{"compound": "As1 Ga1", "space_group": "P63mc, No. 186", "system": "same cell size and shape as InAs", "lab value": "unstrained As1 Ga1 (F-43m): Poisson's ratio = 0.244 (isotropic average of measured elastic constants), longitudinal speed of sound = 5150 m/s, or 5.15 km/s, transverse speed of sound = 3.35 km/s (single crystal, 300 K, piezoelectrically active shear mode); unstrained As1 Ga1 (cubic, F-43m): Debye temperature = 344 K", "method": "GFN1-xTB (tight binding)", "second-order elastic constant C44 [GPa]": 20.72, "ν_VRH": 0.155, "longitudinal sound speed in the polycrystalline material [km s⁻¹]": 3.628, "S-wave velocity of the polycrystalline material [km s⁻¹]": 2.317, "Debye characteristic temperature from elastic data [K]": 249.4}
{"compound": "C6 Ta5", "space_group": "P63/mcm, No. 193", "method": "PET-OMAD-S (machine-learned potential)", "second-order elastic constant C44 [GPa]": 149.6}
{"compound": "Bi1 S3 Sb1", "space_group": "R3m, No. 160", "method": "LDA", "second-order elastic constant C44 [GPa]": 40.47}
{"compound": "InGa2PAs2", "space_group": "P3m1", "method": "PET-OMat-S (machine-learned potential)", "second-order elastic constant C44 [GPa]": 29.41, "ν_VRH": 0.260, "empirically predicted hardness H_V [GPa]": 4.965, "longitudinal sound speed in the polycrystalline material [km s⁻¹]": 4.558, "S-wave velocity of the polycrystalline material [km s⁻¹]": 2.597, "Debye characteristic temperature from elastic data [K]": 295.1}
{"compound": "Hg2 Se1 Te1", "space_group": "P3m1, No. 156", "method": "GGA-PBEsol", "remark": "doubtful", "second-order elastic constant C44 [GPa]": 11.17, "ν_VRH": 0.373, "longitudinal sound speed in the polycrystalline material [km s⁻¹]": 2.800, "S-wave velocity of the polycrystalline material [km s⁻¹]": 1.261, "Debye characteristic temperature from elastic data [K]": 133.6}
{"compound": "As1 In2 Sb1", "space_group": "P-4m2, No. 115", "method": "LDA", "second-order elastic constant C44 [GPa]": 31.96, "ν_VRH": 0.296, "empirically predicted hardness H_V [GPa]": 3.713, "longitudinal sound speed in the polycrystalline material [km s⁻¹]": 3.834, "S-wave velocity of the polycrystalline material [km s⁻¹]": 2.063, "Debye characteristic temperature from elastic data [K]": 219.1}
{"compound": "B3N2P", "space_group": "P63/mmc", "method": "rVV10", "remark": "doubtful", "second-order elastic constant C44 [GPa]": 3.70, "ν_VRH": 0.283}
{"compound": "Hg3 S1 Se1 Te1", "space_group": "P3m1, No. 156", "method": "GGA-PBEsol", "second-order elastic constant C44 [GPa]": 12.06, "ν_VRH": 0.368, "longitudinal sound speed in the polycrystalline material [km s⁻¹]": 2.925, "S-wave velocity of the polycrystalline material [km s⁻¹]": 1.335, "Debye characteristic temperature from elastic data [K]": 145.1}
{"compound": "C15 ZrMn2", "space_group": "Fd-3m, No. 227", "method": "GGA-PBEsol", "second-order elastic constant C44 [GPa]": 46.31, "largest local magnetic moment (spin contribution) [Bohr magnetons]": 0.776, "ν_VRH": 0.388, "longitudinal sound speed in the polycrystalline material [km s⁻¹]": 5.738, "S-wave velocity of the polycrystalline material [km s⁻¹]": 2.455, "Debye characteristic temperature from elastic data [K]": 344.1}
{"compound": "2H delafossite CuAlO2", "method": "PET-MAD-S 1.6 (machine-learned potential)", "second-order elastic constant C44 [GPa]": 49.32, "ν_VRH": 0.278, "longitudinal sound speed in the polycrystalline material [km s⁻¹]": 7.682, "S-wave velocity of the polycrystalline material [km s⁻¹]": 4.260, "Debye characteristic temperature from elastic data [K]": 657.5}
{"compound": "Al5PAs3Sb", "space_group": "R3m", "method": "SevenNet-l3i5 (machine-learned potential)", "second-order elastic constant C44 [GPa]": 26.71, "ν_VRH": 0.293, "empirically predicted hardness H_V [GPa]": 4.488, "longitudinal sound speed in the polycrystalline material [km s⁻¹]": 5.374, "S-wave velocity of the polycrystalline material [km s⁻¹]": 2.908, "Debye characteristic temperature from elastic data [K]": 334.0}
{"compound": "Ru2CoNiSi8", "space_group": "R3m", "method": "MACE-MPA-0 (machine-learned potential)", "second-order elastic constant C44 [GPa]": 38.51}
{"compound": "Be1 O4 Se1", "space_group": "I-4, No. 82", "method": "MACE-MPA-0 (machine-learned potential)", "second-order elastic constant C44 [GPa]": 34.58, "ν_VRH": 0.165, "longitudinal sound speed in the polycrystalline material [km s⁻¹]": 4.837, "S-wave velocity of the polycrystalline material [km s⁻¹]": 3.065, "Debye characteristic temperature from elastic data [K]": 420.2}
{"compound": "Hg1 S1 Te1 Zn1", "space_group": "P3m1, No. 156", "method": "GGA-PBEsol", "second-order elastic constant C44 [GPa]": 13.47, "ν_VRH": 0.371, "longitudinal sound speed in the polycrystalline material [km s⁻¹]": 3.206, "S-wave velocity of the polycrystalline material [km s⁻¹]": 1.453, "Debye characteristic temperature from elastic data [K]": 163.6}
{"compound": "Cu", "lab value": "C44 = 75.5 GPa, Poisson's ratio = 0.343 (annealed), longitudinal speed of sound = 4.6 km/s (plate (bulk) velocity), transverse speed of sound = 2.27 km/s (approximate), Debye temperature = 315 K (3-layer polytype, calorimetric, fitted where Cm = half of 3R)", "method": "GGA-PBE", "second-order elastic constant C44 [GPa]": 78.27, "ν_VRH": 0.338, "longitudinal sound speed in the polycrystalline material [km s⁻¹]": 4.845, "S-wave velocity of the polycrystalline material [km s⁻¹]": 2.395, "Debye characteristic temperature from elastic data [K]": 349.9}
{"compound": "As2 Fe1 Na1 Ni1", "space_group": "I-4m2, No. 119", "method": "PET-OMat-S (machine-learned potential)", "second-order elastic constant C44 [GPa]": 12.35}